DFT results

| formula | symmetry | theory | remark | result | observed |
|---|---|---|---|---|---|
| ZrV3C4 | R-3m | PET-MAD-S 1.6 (machine-learned potential) | - | G_Hill 169.2 GPa; E_VRH 410.4 GPa; second-order elastic constant C11 447.7 GPa; second-order elastic constant C12 120.4 GPa; second-order elastic constant C13 143.8 GPa; second-order elastic constant C33 429.2 GPa | - |
| In2 S1 Se1 | #160 | PET-OMat-S+D3(BJ) (machine-learned potential) | - | G_Hill 14.56 GPa; E_VRH 37.47 GPa; second-order elastic constant C11 73.74 GPa; second-order elastic constant C12 22.56 GPa; second-order elastic constant C13 13.38 GPa; second-order elastic constant C33 36.19 GPa | - |
| PZT 50/50 (Pb2ZrTiO6) | #123 | SevenNet-l3i5 (machine-learned potential) | - | G_Hill 78.18 GPa; E_VRH 202.2 GPa; second-order elastic constant C11 268.9 GPa; second-order elastic constant C12 126.0 GPa; second-order elastic constant C13 99.24 GPa; second-order elastic constant C33 279.1 GPa | PbZr0.5Ti0.5O3 (alloy): shear modulus = 30 GPa (ceramic, sample possibly porous) |
| tin (Sn) | #139 | PBE | doubtful | G_Hill 16.57 GPa; E_VRH 42.41 GPa; second-order elastic constant C11 51.14 GPa; second-order elastic constant C12 22.73 GPa; second-order elastic constant C13 19.20 GPa; second-order elastic constant C33 65.30 GPa | Sn (β, I41/amd): Young's modulus = 50 GPa (298 K); Sn (β-Sn (white), I41/amd): shear modulus = 19.9 GPa |
| Mg3HgSe2Te2 | Pmmm | PET-OMat-S (machine-learned potential) | - | G_Hill 17.70 GPa; E_VRH 47.45 GPa; ν_VRH 0.340; polycrystalline P-wave velocity 3.580 km s⁻¹; transverse wave speed c_T in a polycrystalline solid 1.761 km s⁻¹; Θ_D (elastic) 201.4 K | - |
| MgO | Fm-3m | r²SCAN | - | G_Hill 138.3 GPa; E_VRH 326.8 GPa; second-order elastic constant C11 320.8 GPa; second-order elastic constant C12 96.20 GPa; second-order elastic constant C44 158.9 GPa | shear modulus = 130.8 GPa (periclase, single crystal, 298 K, Hill average from single-crystal moduli), Young's modulus = 303.4 GPa (ceramic), C11 = 297.1 GPa (single crystal, 298 K, adiabatic), C12 = 95.36 GPa, C44 = 155 GPa (rocksalt (cubic periclase), single crystal, 300 K, Brillouin light scattering) |
| La3YC | Pm-3m | PET-MAD-S 1.6 (machine-learned potential) | - | G_Hill 18.66 GPa; E_VRH 47.69 GPa; second-order elastic constant C11 71.33 GPa; second-order elastic constant C12 18.02 GPa; second-order elastic constant C44 14.65 GPa; ν_VRH 0.278 | - |
| Au1 Cd1 Ge2 Sc2 | #25 | MACE-MPA-0 (machine-learned potential) | - | G_Hill 31.36 GPa; E_VRH 83.83 GPa; ν_VRH 0.337; polycrystalline P-wave velocity 4.072 km s⁻¹; transverse wave speed c_T in a polycrystalline solid 2.021 km s⁻¹; Θ_D (elastic) 250.3 K | - |